TPSS predicts that SrAuBi (space group P63/mmc) has a volume per atom of 30 Å³ per atom. As measured, SrAuBi (P63/mmc) has a volume of 28.80 Å³/atom (diffraction).

GGA-PBEsol gives Zr2VCo2Cu (space group P-1) a volume per atom of 14 Å³ per atom.

PET-OMat-S (machine-learned potential) predicts that CuCrCl3Br (space group P1) (remark: not the ground state) has an elastic Debye temperature θD of 120.5 K.

CHGNet 0.3.0 (machine-learned potential) gives RuMo4Ni (space group P3m1) (at p = 10 GPa) a volume per atom of 14 Å³ per atom.

GGA-PBEsol predicts that Mg2SnSiN4 (space group I-4) (-1% [001] uniaxial strain) has an average transverse strain of 0.400 %.

v2-sregTM predicts that LaZnGa3 (space group I-4m2) (+5.4% [100]/[001] shear strain) has an electronic density of states near the Fermi level (within about 0.2 eV) of 0.252 states/eV per atom.

r²SCAN gives Sr2Ga2Bi (space group Cmmm) (+1% equibiaxial strain in (001)) a longest center-to-vertex distance in the Bi coordination polyhedron of 3.164 angstrom and a perpendicular strain ε⊥ along the (001) normal of -0.785 %.

HSE predicts that Pb4Cd4S7Se (space group P3m1) has a calculated Eg of 1.6 eV.

r²SCAN+D3(BJ) gives C17H22B10 (space group P-1) (at p = 0.5 GPa) a volume per atom of 9 Å³ per atom. Experiment gives C17H22B10 (P-1) at ambient pressure a volume of 9.63 Å³/atom (293 K, diffraction).

PET-OMAD-S (machine-learned potential) predicts that Sr2MgS3 (space group P-3m1) has an elastic stiffness coefficient c44 of 40.19 GPa, a ν (Hill average) of 0.268, a longitudinal sound speed in the polycrystalline material of 5.356 km/s, a transverse sound velocity vt of the polycrystalline aggregate of 3.015 km/s and an elastic Debye temperature θD of 350.0 K.

BEEF-vdW predicts that YLu2Sc3Pd6 (space group Immm) (+1% [001] uniaxial strain) has an electronic density of states near the Fermi level (within about 0.4 eV) of 0.699 states/eV per atom.

MACE-MPA-0 (machine-learned potential) predicts that Ta6MoW4Ru (space group Imm2) has a wavenumber of the lowest-lying optical phonon at the Brillouin zone centre (negative if imaginary) of 108.6 cm⁻¹.

r²SCAN gives Ba2ScBiSn2O9 (space group Cmmm) a formation enthalpy of -2.4 eV per atom.

WC predicts that Ba2ZnO3 (space group P-3m1) has a harmonic mean of the directional hole effective masses of 0.948 mₑ.

AM05 gives Cs4MoS4 (space group P-43m) a net magnetization of 0.2 μB per atom.

PBEsol+D3(BJ) predicts that cubic LaAlO3 (space group Pm-3m) has a volume per atom of 11 Å³ per atom. Experiment gives it a volume of 11.11 Å³/atom (diffraction).

GGA-PBEsol gives Cr3Si-type V3Ni (-2% [111] uniaxial strain) an electronic density of states near the Fermi level (within about 0.2 eV) of 1.457 states/eV per atom, an E_strain of 3.514 meV atom⁻¹ and a uniaxial normal stress (compression negative) of -4.500 GPa.

PET-OMat-S (machine-learned potential) predicts that Fe3Au5CoNi (space group Pm) has a compression modulus of 145 GPa.

r²SCAN gives TaNb3As2P2 (space group Cm) (+0.75% equibiaxial strain in (001)) a unit-cell parameter a of 12.16 angstrom, a b-axis lattice constant of 3.418 angstrom, a length of lattice vector c of 6.757 angstrom, a mass density of 8.276 g/cc, an average nearest-neighbour interatomic distance of 2.560 angstrom and a min. P–1NN distance of 2.529 angstrom.

GGA-PBEsol gives Pb3Mg2S5 (space group C2/m) (on the lattice of Pb3Cd2S5) a conduction-band effective mass of 0.24 mₑ.

PET-OMat-S (machine-learned potential) predicts that TiNiSi-type MnCoSi (+1% equibiaxial strain in (001)) has a volume per atom of 12 Å³ per atom. As measured, unstrained MnCoSi (Pnma) has a volume of 12.27 Å³/atom (diffraction).

OFR2 gives Cs2ReF6 (space group P-3m1) (-1.5% biaxial strain in the (0001) plane) a largest atomic spin magnetic moment of 2.504 Bohr magnetons.

LDA gives CdZn5Se4Te2 (space group P31m) a conduction-band effective mass of 0.08 mₑ.

GGA-PBEsol predicts that Ga2S2Te (space group I41md) has a volume per atom of 25 Å³ per atom.